* trigonal TlAs$_2$O$_6$ [P-31m, no. 162]: r²SCAN magnetic moment per atom 0.00 μ_B/atom
* hexagonal ZnLi$_2$Ge$_3$ [P6$_3$mc, no. 186]: GGA-PBE volume 17.8 Å³ per atom
* Bi5Br9F6 [P31m]: GGA-PBE magnetic moment per atom 0.00 μ_B/atom
* tetragonal RhNa$_3$H$_4$ [I4/mmm, no. 139]: G0W0@r²SCAN theoretical difference between the direct and fundamental G0W0 band gaps without excitonic effects 0.02 eV
* NbSeBr3 [P2/c]: HSE theoretical band gap 1.69 eV
* spinel Mg$_2$GeO$_4$: r²SCAN theoretical band gap 4.04 eV [experimental value: Mg2GeO4 (spinel, Fd-3m): optical gap = 5.1 eV (film, spectroscopic ellipsometry)]
* tetragonal RuLiO$_2$F$_2$ [I4$_1$md, no. 109]: r²SCAN heat of formation -1.97 eV atom⁻¹
* Ta5Ga3 [I4/mcm]: GGA-PBE volume 16.9 Å³ per atom
* La2NbSiN5 [Ima2]: r²SCAN volume 13.4 Å³ per atom
* monoclinic AgLiF$_4$ [C2/m, no. 12]: r²SCAN magnetic moment per atom 0.00 μ_B/atom
* orthorhombic RhZr [Cmcm, no. 63]: r²SCAN volume 18.0 Å³ per atom [experimental value: RhZr (Pm-3m): volume = 17.24 Å³/atom (diffraction)]
* GdZn2 [Imma]: GGA-PBE ρ 7.73 g/cm³, energy of cohesion 2.36 eV atom⁻¹, density of states at the Fermi level 0.91 per eV per atom
* alpha-Sb$_2$Te$_3$: vdW-DF3-opt2 ρ 6.39 g/cm³, E$_{hull}$ (compound itself excluded from the hull) -29 meV per atom, density of states at the Fermi level 0.00 per eV per atom [experimental value: density = 6.4918 g/cm³ (powder, X-ray density, XRD Rietveld refinement)]
* tetragonal Ru$_2$LaP$_2$ [I4/mmm, no. 139]: r²SCAN rigidity modulus 68.5 GPa, Young's modulus 174 GPa
* CsBiF6 [Fm-3m]: r²SCAN+rVV10 volume 30.2 Å³ per atom [experimental value: CsBiF6 (R-3): volume = 18.78 Å³/atom (diffraction)]
* r-BS [R-3m]: r²SCAN heat of formation -0.48 eV atom⁻¹
* elpasolite ScKRb$_2$F$_6$: GGA-PBE magnetic moment per atom 0.00 μ_B/atom
* tetragonal GaNaSiS$_4$ [I-4, no. 82]: HSEsol theoretical band gap 4.75 eV
* cubic Ti$_7$Sb [Pm-3, no. 200]: GGA-PBE heat of formation -0.15 eV atom⁻¹
* rhombohedral AlBiO$_3$ [R-3, no. 148]: r²SCAN+rVV10 magnetic moment per atom 0.00 μ_B/atom
* hexagonal BeCd$_3$S$_4$ [P6$_3$mc, no. 186], start: r²SCAN: GW (G0W0@r²SCAN) theoretical band gap 3.07 eV
* rhombohedral MgCsH$_3$ [R-3m, no. 166]: r²SCAN ρ 3.20 g/cm³, E$_{hull}$ (compound itself excluded from the hull) -1 meV per atom, energy of cohesion 2.21 eV atom⁻¹
* ErMoAl4Ge2 [R-3m]: r²SCAN volume 19.3 Å³ per atom
* rhombohedral PbLi$_4$S$_3$ [R-3m, no. 166]: r²SCAN volume 18.4 Å³ per atom